| Formula | Space group | Case | Theory | Remark | V/N [A^3/atom] | observed |
|---|---|---|---|---|---|---|
| intermetallic MgYIr2Ga2 | #164 | - | DFT-HSE06 | - | 17.5 | - |
| Al3BP4 | #160 | - | r2SCAN+rVV10 | - | 18.3 | - |
| intermetallic In2Au2Pd | #164 | - | MACE-MPA-0 (machine-learned potential) | - | 21.4 | - |
| Nb4RuAlC2 (niobium ruthenium aluminum carbide) | #187 | - | DFT (LDA) | - | 13.9 | - |
| intermetallic TiZrZn2 | #123 | - | r2SCAN+SOC | - | 16.7 | - |
| BiSeO | #139 | at p = 4 GPa | DFT-r2SCAN | - | 19.7 | - |
| LaGaSe2 | Pmn21 | - | PET-OMat-S (machine-learned potential) | - | 25.3 | - |
| stannous sulfide (SnS) | #62 | -1.2% [001] uniaxial strain | DFT-PBEsol | - | 23.3 | unstrained SnS (Pnma): volume = 24.54 Å³/atom (diffraction) |
| Pt2B (platinum boride) | #194 | - | DFT (LDA) | - | 12.4 | - |
| NbNi3 | Pmmn | +1.6% biaxial strain in the (010) plane | rev-vdW-DF2 | - | 12.5 | unstrained NbNi3 (Pmmn): volume = 12.32 Å³/atom (diffraction) |
| Ga4N2PAs | #6 | - | SG4 | - | 16.0 | - |
| intermetallic MnCo2Zn4 | #166 | - | MACE-MPA-0 (machine-learned potential) | doubtful: the cells may differ in a second way, such as a distortion that only some of them made, so their differences needn't come from the stated change | 12.9 | - |
| Ti2PtAgAl2 | P-6m2 | - | DFT-PBEsol | - | 15.5 | - |
| intermetallic LiHfPtAl | #216 | - | r2SCAN+rVV10 | - | 15.4 | - |
| intermetallic Ti4TaCo3 | #123 | +0.8% [110] uniaxial strain | DFT-PBEsol | - | 13.7 | - |
| BePbZn2S4 (beryllium lead zinc sulfide) | #121 | - | B3LYP+SOC | - | 22.0 | - |